formula & symmetry & system & method & remark & result & measured \\
\hline
MnFeNi4Ga2 intermetallic & P4/mmm & uniaxial [001] strain of +3% & AM05 & doubtful: the result may owe much to the strain of another method's geometry & density of states within about 0.2 eV of the Fermi level 0.858 states/eV per atom & - \\
IrCu2Al4 & Cmmm & at 4.5 GPa & DFT (r2SCAN) & - & lattice constant a 6.026 Å; lattice constant b 8.024 Å; lattice constant c 4.033 Å; density 7.277 g/cm³; mean distance to the nearest neighbour 2.504 Å; shortest distance from Cu to its first shell of neighbours 2.500 Å & - \\
Cr2FeGaN & P4/mmm & -1.2% biaxial strain in the (001) plane & hybrid DFT (HSE06) & - & calculated band gap 0.00 eV & - \\
zirconium platinum silicide Zr4PtSi4 & C2/m & - & PET-OMat-S (machine-learned potential) & - & volume 17.4 Å³/atom & - \\
NbFeIr2 & P4/mmm & - & mTASK & - & net moment 0.61 μB/atom & - \\
C22H12S4 & P-1 & - & HSE06+D3 & - & calculated smallest direct gap 2.453 eV & - \\
MgZnGa2Al2O8 & Imm2 & -0.5% isotropic strain within the (001) plane & DFT (r2SCAN) & doubtful & hole mass (harmonic mean over directions) 3.198 m_e & - \\
ScAgV2O7 & C2 & -0.8% uniaxial strain along [100] & hybrid DFT (HSE06) & - & calculated smallest direct gap 3.670 eV; energy relative to the unstrained cell 0.313 meV/atom; uniaxial stress, positive in tension -0.779 GPa & - \\
manganese iron magnesium nitride MnFe2MgN & P4/mmm & +2% biaxial (001) strain at constant perpendicular cell length & DFT (r2SCAN) & doubtful: it relaxed to a cell whose proportions differ from the given one's by over 8% & net moment 1.64 μB/atom & - \\
CH7N3O3 & P2_1/c & - & r2SCAN+D3(BJ) & - & energy of formation -0.32 eV/atom & - \\
potassium copper gold chloride K2CuAuCl6 & I4/mmm & +1.5% isotropic strain within the (001) plane & DFT (r2SCAN) & - & energy relative to the unstrained cell 1.469 meV/atom; mean in-plane stress, positive in tension 0.733 GPa & - \\
SrCoIn intermetallic & Pnma & using the SrIrIn cell parameters & DFT (r2SCAN) & - & calculated band gap 0.00 eV & - \\
NpSeO5 & - & sheet & PBEsol+U+D3(BJ) & - & largest spin moment on one atom 0.780 μB & - \\
zinc selenide ZnSe & - & starting from the zincblende phase & PET-MAD-S 1.6 (machine-learned potential) & - & volume 22.7 Å³/atom & volume 22.76 Å³/atom (diffraction) \\
scandium titanium aluminum oxide ScTi2AlO6 & R3 & - & SevenNet-l3i5 (machine-learned potential) & - & volume 10.5 Å³/atom & - \\
CoPd2 intermetallic & C2/m & nonmagnetic calculation & r2SCAN-L & doubtful: it includes the strain energy of another functional's geometry & energy relative to the ferromagnetic start 627.6 meV per Co atom & - \\
NbCo2 intermetallic & P6_3/mmc & -1.5% isotropic strain within the (10-10) plane & hybrid DFT (HSE06) & doubtful: the reference from which the result counts may be unsound & energy relative to the unstrained cell -8.518 meV/atom; mean in-plane stress, positive in tension 2.492 GPa & - \\
CaSiSe3 & Pm-3m & - & MACE-MPA-0 (machine-learned potential) & - & energy of formation -0.59 eV/atom & - \\
Mg2ScZn intermetallic & I4/mmm & - & PET-OMat-S (machine-learned potential) & - & lowest optical phonon at the zone centre (negative if imaginary) 85.79 cm⁻¹ & - \\
Ti3MoCN & Amm2 & - & hybrid DFT (HSE06) & - & density of states within about 0.2 eV of the Fermi level 0.374 states/eV per atom & - \\
Hf5Ga4 intermetallic & P6_3/mcm & - & optB88-vdW & doubtful: it includes the strain energy of another functional's geometry & energy of formation -0.51 eV/atom & - \\
tin vanadium molybdenum sulfide Sn2VMo2S10 & P-3m1 & - & r2SCAN+SOC & - & net moment 0.08 μB/atom & - \\
barium neodymium vanadium oxide BaNdV2O5 & P4/mmm & using the BaNdMn2O5 cell parameters & DFT (PBEsol) & - & net moment 0.45 μB/atom & - \\
MnBr2 & C2/m & - & hybrid DFT (HSE06) & - & largest spin moment on one atom 4.665 μB & MnBr2 (trigonal, P-3m1): ordered moment 5 μB (for Mn, 1.35 K) \\